[DFT (r2SCAN)] B2CoFe3(110) slab (Fmm2), 7.2 Å film: near-Fermi-level density of states (DOS, window half-width ≈ 0.2 eV) = 0.531 states/eV per atom, spin polarization around the Fermi energy = -52.15 %, largest atomic spin magnetic moment = 2.839 μ_B
[hybrid DFT (HSE06)] ordered Ga0.5In0.5N (R-3m): theoretical E_g (direct) = 1.869 eV [experimental value: Ga0.5In0.5N (alloy, wurtzite, P63mc): band gap = 1.75 eV (film, 295 K, optical absorption)]
[rSCAN] RuSeTe (Pmn21), (100) surface, 9.9 Å film: E_vac − E_VBM = 5.11 eV
[DFT (PBE)] D022-Ga3Ti(100) slab, 5.6 Å film: work function φ = 4.09 eV
[DFT (PBE)] Cd2MgTe3 (P3m1): lattice parameter a = 4.658 angstrom, c-axis length = 11.38 angstrom, density = 4.907 g/cm3, mean nearest-neighbour (NN) spacing = 2.842 angstrom, min. internuclear distance = 2.819 angstrom
[r2SCAN+rVV10] Pt3SSe5 (R3), atomically thin sheet, 2 layers (remark: doubtful): EA = 4.89 eV
[PBEsol+D3] ordered SnSTe0.75Se0.25 (P3m1): ΔE_f = -0.33 eV per atom
[DFT (PBE)] Mg2HfSiO6 (R3), neutral Mg-on-Si antisite, 40-atom cell (remark: doubtful: a missing or small moment may come from starting with too little spin, or none): net μ_spin per cell = 0.000 μ_B, largest atomic spin magnetic moment = 0.000 μ_B
[DFT (PBE)] ordered Hf0.5Ti0.5N(110) slab (P4/mmm), 6.6 Å film: work function φ = 2.45 eV
[DFT (PBE)] ordered Sn0.5Ge0.5O2(100) slab (Cmmm), 13.1 Å film: E_vac − E_VBM = 7.94 eV
[DFT (PBE)] CaF2-type cobalt disilicide, Ru-on-Co substitution (Ru(Co)), 1 in 8 (remark: doubtful: it includes the strain energy of another functional's geometry): substitution energy = 0.89 eV
[DFT (PBE)] ordered Sn0.25Si0.25Ge0.5 (R3m): near-Fermi-level density of states (DOS, window half-width ≈ 0.4 eV) = 0.071 states/eV per atom